Computed values

DFT-PBEsol gives CaVO3 (R-3c) a formation enthalpy of -2.85 eV per atom. DFT-PBEsol gives GaZr$_3$ (#221) an electronic density of states near the Fermi level (within about 0.2 eV) of 0.695 states/eV per atom, a mean magnitude of the group velocity on the Fermi surface of 3.732 10⁵ m/s, an orientationally averaged unscreened plasma frequency of 4.086 eV and a direction-averaged ρλ of 13.75 10⁻¹⁶ Ω m². HSE06+D3(BJ) gives As2Se3 (C2/m) (-0.5% uniaxial strain along [010]) a calculated smallest direct gap of 1.053 eV. As measured, unstrained As2Se3 (phase not stated) has a smallest direct gap of 2.2 eV (single crystal, optical absorption and photoconduction). CHGNet 0.3.0 (machine-learned potential) gives CuInSSe (#24) (remark: without LO-TO splitting) a top zone-centre optical mode of 227 cm⁻¹. DFT-PBEsol predicts that AlIrMnTa (#216) (uniaxial strain ∥ [111]: +0.75%) has a minimum optical phonon frequency ω$_{min}$ at the Γ point (imaginary modes negative) of 168.5 cm⁻¹. LAK gives Pt$_3$S$_2$Se$_6$ (#1) (remark: doubtful: it includes the strain energy of another functional's geometry) an excess enthalpy over a mechanical mixture of R$\bar{3}$ Pt$_3$Se$_8$ and R$\bar{3}$ Pt$_3$S$_8$ of 8.176 meV/atom. MACE-MPA-0+D3(BJ) (machine-learned potential) gives wolframite-type zinc tungstate (uniaxial strain ∥ [010]: +2%) a volume of 11.4 Å³ per atom. When unstrained ZnWO4 (P2/c) is measured, the volume is 11.03 Å³/atom (diffraction). r2SCAN+SOC gives Hf2MoSiC4 (P3m1) (+2.25% uniaxial strain along [1-100], other dimensions held) a calculated electronic band gap of 0.00 eV. DFT-PBEsol gives CuGaGe (#216) an electronic density of states near the Fermi level (within about 0.2 eV) of 0.330 states/eV per atom, a mean magnitude of the group velocity on the Fermi surface of 10.94 10⁵ m/s, a G$_{VRH}$ of 25.67 GPa, a modulus of elasticity (Hill average) of 70.60 GPa, an elastic stiffness constant C$_{11}$ of 120.3 GPa and an elastic stiffness constant C$_{12}$ of 81.02 GPa. DFT-PBEsol gives Ca$_5$Se$_4$Te (#87) (ε$_{biax}$ = -3% in the (001) plane, all other strains zero) a static dielectric constant of 11.8. hybrid DFT (HSE06) predicts that In$_5$Mg$_2$O$_2$Y (#139) has a calculated electronic band gap of 0.00 eV. WC gives BiGaO$_6$Se (#149) a calculated smallest direct gap of 1.629 eV. N12 predicts that As$_3$B$_2$Ga$_4$Sb$_3$ (#156) ((0001) biaxial strain, ε = +1.5%) has a minimum optical phonon frequency ω$_{min}$ at the Γ point (imaginary modes negative) of 36.18 cm⁻¹. DFT-PBEsol predicts that AlCaCu (#129) (lattice fixed to that of CaPtAl) has an electronic density of states near the Fermi level (within about 0.2 eV) of 0.523 states/eV per atom, an orientationally averaged unscreened plasma frequency of 5.370 eV, a Drude ħω_p (ab-plane component) of 6.225 eV, an intraband plasma frequency ω$_p$ (E ∥ c) of 3.006 eV, a direction-averaged ρλ of 11.80 10⁻¹⁶ Ω m² and a basal-plane ρλ of 8.993 10⁻¹⁶ Ω m². DFT (r2SCAN) gives Sr2Ag4Ga2SnSi (C2) (remark: doubtful: the cell and its end members may not have kept one structure) an excess enthalpy over a mechanical mixture of Imm2 SrAg$_2$GaSn and Imm2 SrAg$_2$GaSi of -3.264 meV/atom. DFT (r2SCAN) gives S$_3$Sn$_2$Te$_3$Zr (#156) an electronic density of states near the Fermi level (within about 0.2 eV) of 0.204 states/eV per atom. PET-OMat-S (machine-learned potential) gives wurtzite CdSe (P63mc) (-0.5% biaxial strain in the (11-20) plane) a volume of 29.7 Å³ per atom. In the lab, unstrained CdSe (P63mc) shows a volume of 28.05 Å³/atom (diffraction). hybrid DFT (HSE06) gives AlNaSe$_2$ (#15) ((001) biaxial strain, ε = +0.8%) a minimum optical phonon frequency ω$_{min}$ at the Γ point (imaginary modes negative) of 56.75 cm⁻¹. DFT (r2SCAN) gives Au$_2$CuIn (#123) an elastic stiffness constant C$_{13}$ of 125.3 GPa, an elastic stiffness constant C$_{33}$ of 150.7 GPa, an elastic stiffness constant C$_{44}$ of 44.11 GPa, a ν (Hill average) of 0.412, an aggregate compressional wave velocity V$_P$ of 3.381 km s⁻¹ and a transverse sound velocity v$_t$ of the polycrystalline aggregate of 1.306 km s⁻¹. MACE-MPA-0 (machine-learned potential) gives C$_2$NNb$_6$O$_3$ (#8) (remark: doubtful: it relaxed to a cell whose proportions differ from the given one's by over 8%) a formation enthalpy of -1.17 eV per atom. DFT-PBEsol gives C$_2$V$_2$Zr (#71) a formation enthalpy of -0.71 eV per atom. r2SCAN+D3(BJ) gives Ge$_3$S$_2$Se$_6$Zr (#6) a mean Zr-site bond distance (CN = 6) of 2.654 Å. DFT (r2SCAN) gives GeSn$_4$Te$_5$ (#79) ([100]–[001] shear strain: +2.25%) a strain energy E$_s$ of -1.841 meV/atom and a shearing stress of -0.108 GPa. r2SCAN+SOC gives Cu$_3$Mo$_3$Ru$_2$ (#115) a volume of 13.7 Å³ per atom.